First-principles data

According to PBE, LaLuO$_{3}$ (lanthanum lutetium oxide) in P3m1 (remark: without LO-TO splitting) has a highest optical phonon frequency at Γ of 513 cm-1.

At the PET-MAD-S 1.6 (machine-learned potential) level, CdHgSSe in R3m (biaxially strained by -1% in the (0001) plane) (remark: without LO-TO splitting) shows a highest optical phonon frequency at Γ of 256 cm-1.

According to EAM (force field), WMo7 in P2/m (remark: without LO-TO splitting) has a highest optical phonon frequency at Γ of 287 cm-1.

According to EAM (force field), Co9Ag in Amm2 (remark: without LO-TO splitting) has a highest optical phonon frequency at Γ of 303 cm-1.

According to MACE-MPA-0 (machine-learned potential), Al$_{3}$P$_{2}$As in P3m1 (remark: without LO-TO splitting) has a highest optical phonon frequency at Γ of 430 cm-1.

According to PBEsol, NiSb$_{2}$ (nickel diantimonide) in Pnnm (biaxially strained by +0.8% in the (010) plane) (remark: without LO-TO splitting) has a highest optical phonon frequency at Γ of 242 cm-1.

At the PET-MAD-S 1.6 (machine-learned potential) level, HfNbC$_{2}$ in P4/mmm (remark: without LO-TO splitting) shows a highest optical phonon frequency at Γ of 615 cm-1.

According to BLYP+D3(BJ), NaNO$_{2}$ (sodium nitrite) in Imm2 ([001] axis strained uniaxially by +1.6%) (remark: without LO-TO splitting) has a highest optical phonon frequency at Γ of 1261 cm-1. Experiment gives unstrained NaNO2 (ferroelectric, Imm2) a highest zone-centre phonon of 1320 cm⁻¹ (298 K, A1 internal mode nu1, only TO modes listed).

According to PET-OMat-S (machine-learned potential), NbSiC2 in P63mc (remark: without LO-TO splitting) has a highest optical phonon frequency at Γ of 708 cm-1.

At the MACE-MPA-0+D3(BJ) (machine-learned potential) level, a sheet of MoS2 (+2% biaxial strain in its plane) (remark: without LO-TO splitting) shows a highest optical phonon frequency at Γ of 439 cm-1.

According to GFN1-xTB (tight binding), Ag$_{2}$IBr in P4/nmm (remark: without LO-TO splitting) has a highest optical phonon frequency at Γ of 134 cm-1.

According to PET-OMAD-S (machine-learned potential), a free-standing 2D crystal of HgSiCSe (in-plane strain: +1.5%, biaxial) (remark: without LO-TO splitting) has a highest optical phonon frequency at Γ of 778 cm-1.

According to PBEsol, fluorite-type cobalt disilicide in Fm-3m (biaxially strained by +0.75% in the (001) plane) (remark: without LO-TO splitting) has a highest optical phonon frequency at Γ of 349 cm-1.

According to PBEsol, PbZrO2Se in P4/mmm (remark: without LO-TO splitting) has a highest optical phonon frequency at Γ of 411 cm-1.

At the MACE-MPA-0 (machine-learned potential) level, CrMoN2 in P-3m1 (remark: without LO-TO splitting) shows a highest optical phonon frequency at Γ of 593 cm-1.

According to PBEsol, SiGe in P3m1 (+3.6% uniaxial strain along [11-20], other dimensions held) (remark: without LO-TO splitting) has a highest optical phonon frequency at Γ of 461 cm-1. When Si0.5Ge0.5 (diamond-type random alloy, Fd-3m) is measured, the highest zone-centre phonon is 490 cm⁻¹ (film, 300 K, Raman scattering).